First-principles data

Task: estimate the r2SCAN result for Si₂CGe (space group P4̄m2) (uniaxial strain ε = +2% along [110]).
Answer: strain averaged over the two transverse directions -0.475 %

Task: estimate the r2SCAN+rVV10 result for KLaTi₂O₆ (space group Amm2) (+2.4% shear deformation between [001] and [100]) (remark: doubtful).
Answer: directional harmonic mean hole mass ⟨1/m_h*⟩⁻¹ 1.270 m_0

Q: What does PBEsol give for In₂Al₂AsSb₃ (space group Imm2) (at a pressure of 0.5 GPa)?
A: The DOS within ~0.2 eV of E_F is 0.497 states/eV per atom.

Q: What does PBEsol give for RbFeF3 (space group Pm-3m) (remark: not the ground state; doubtful)?
A: The largest single-site spin moment (m_max) is 3.328 Bohr magnetons.
When it is measured, the ordered moment is 4.6 μB (for Fe).

Q: What does rVV10 give for GeSc₂Te₄ (space group R3m)?
A: The ρ is 5.276 g/cm3, the average nearest-neighbor distance is 2.880 Å, the unit cell dimension a is 4.140 Å, the lattice parameter c is 42.80 Å and the Sc-site bond length averaged over the 6 nearest neighbours is 2.962 Å.

Task: estimate the PBEsol result for Ge (germanium) (remark: without LO-TO splitting).
Answer: top zone-centre optical mode 288 1/cm
In the lab, it shows a highest zone-centre phonon of 300.7 cm⁻¹ (diamond, single crystal, 298 K, Raman scattering).

Task: estimate the PET-MAD-S 1.6 (machine-learned potential) result for alpha-titanium (space group P6₃/mmc) (-2.4% (101̄0) biaxial strain, out-of-plane dimension fixed).
Answer: strain-induced change in total energy 12.71 meV/atom and avg. in-plane stress (+ = tension) -4.895 GPa

Task: estimate the PET-MAD-S 1.6 (machine-learned potential) result for In₄B₄As₃P₅ (space group Pmm2).
Answer: bulk modulus B_0 93 GPa

Q: What does PET-OMAD-S (machine-learned potential) give for HfTaSi₄ (space group Amm2)?
A: The shear modulus (VRH average) is 82.04 GPa and the E_Hill is 207.9 GPa.

Task: estimate the PBE+D3(BJ) result for ZnTiO₃ (zinc metatitanate) (space group C2/m) (with the lattice vectors of ZnSnO₃).
Answer: electron effective mass m* 1.40 m_0

Q: What does WC give for KBiTi₂O₆ (space group P4/mmm) (at a pressure of 5 GPa)?
A: The theoretical direct band gap is 2.304 eV.
In experiments on K0.5Bi0.5TiO3 (alloy, P4mm) at ambient pressure, the optical gap is 3.01 eV (ceramic, direct, (αhν)^2 plot, UV-visible Tauc plot).

Q: What does PBE give for Zn₂As₃I (space group C2/c) (uniaxial strain ε = +0.75% along [010])?
A: The cell volume per atom is 24.4 Å^3/atom.

Task: estimate the RPBE result for InGaAl₂Sb₄ (space group P4̄m2).
Answer: cell volume per atom 32.6 Å^3/atom

Task: estimate the PBE result for a sheet of Sb₂Se₃ (antimony selenide).
Answer: directional harmonic mean hole mass ⟨1/m_h*⟩⁻¹ 0.581 m_0

Q: What does PBE give for Mo₄Co₂C (space group Fd3̄m)?
A: The unit cell dimension a is 11.27 Å.

Q: What does CHGNet 0.3.0 (machine-learned potential) give for rocksalt zinc oxide?
A: The bulk modulus B_0 is 155 GPa.
When it is measured, the bulk modulus is 202.5 GPa (powder, 300 K, high-pressure X-ray diffraction).